Formula; Space group; Method; Remark; Highest Γ-point phonon frequency [cm-1]; measured
LaGe; Cmcm; r²SCAN; without LO-TO splitting; 181; -
BiMn(AsO4)2; I-4m2; r²SCAN+U; "has imaginary modes; without LO-TO splitting"; 849; -
Ga2TeS4; I4/m; r²SCAN+rVV10; without LO-TO splitting; 407; -
Y2Cu2O2SeS; P4mm; r²SCAN; without LO-TO splitting; 540; -
In2AlF6; C2/m; r²SCAN; "has imaginary modes; without LO-TO splitting"; 606; -
monoclinic MgO4Ru; P2_1/c; r²SCAN; without LO-TO splitting; 748; -
orthorhombic FeMn5; Cmmm; r²SCAN; without LO-TO splitting; 273; -
melilite-type Ba2Ge2OS6Zn; -; r²SCAN; without LO-TO splitting; 683; -
monoclinic dilithium peroxide; C2/m; r²SCAN; without LO-TO splitting; 879; Li2O2 (P63/mmc): highest zone-centre phonon = 790 cm⁻¹ (powder, Raman)
hexagonal Al11InO17; P6_3/mmc; r²SCAN; without LO-TO splitting; 1043; -
NaHSeO4; P21/c; r²SCAN; without LO-TO splitting; 3145; -
WMo2Se6; P3m1; r²SCAN+rVV10; without LO-TO splitting; 355; -
PdNF; P-1; r²SCAN+rVV10; without LO-TO splitting; 2259; -
PdH2S4O14; P21/c; r²SCAN+rVV10; without LO-TO splitting; 2958; -
Sb2F7; P21/m; r²SCAN+rVV10; without LO-TO splitting; 666; -
monoclinic Br5PSr4; C2/m; r²SCAN+rVV10; without LO-TO splitting; 245; -
tetragonal La-4310; -; r²SCAN+U; "has imaginary modes; without LO-TO splitting"; 652; -
kyanite-type Al2GeO5; -; r²SCAN; without LO-TO splitting; 881; -
cubic AgCr2Te4; Fd-3m; r²SCAN+rVV10; without LO-TO splitting; 243; -
tetragonal O4RuSr; I4_1/a; r²SCAN; without LO-TO splitting; 846; -
CsPHSe3; C2/m; r²SCAN+rVV10; "has imaginary modes; without LO-TO splitting"; 834; -
monoclinic potassium yttrium diphosphate; P2_1/c; r²SCAN; without LO-TO splitting; 1219; -
Y5Ni2Bi; I4/mcm; r²SCAN; without LO-TO splitting; 166; -
LiBiO2; P4/nmm; r²SCAN+rVV10; "has imaginary modes; without LO-TO splitting"; 697; -
Nb3Si(PO4)6; R3; r²SCAN; "has imaginary modes; without LO-TO splitting"; 1312; -
rhombohedral elemental bismuth; R-3m; r²SCAN+rVV10; without LO-TO splitting; 110; highest zone-centre phonon = 90 cm⁻¹ (rhombohedral, single crystal, 300 K, Raman scattering)
orthorhombic CrLaMnO8Sr3; Amm2; r²SCAN+U; without LO-TO splitting; 790; -
cubic F6GaMg; Fm-3m; r²SCAN; without LO-TO splitting; 612; -
triclinic F4InMn; P-1; r²SCAN+U; "has imaginary modes; without LO-TO splitting"; 449; -
V2MoO8; C2/m; r²SCAN; "has imaginary modes; without LO-TO splitting"; 969; -
monoclinic BaMg3O14P4; P2_1/c; r²SCAN; without LO-TO splitting; 1233; -
rhombohedral O12P3Ti2V; R-3c; r²SCAN+U; "has imaginary modes; without LO-TO splitting"; 1075; -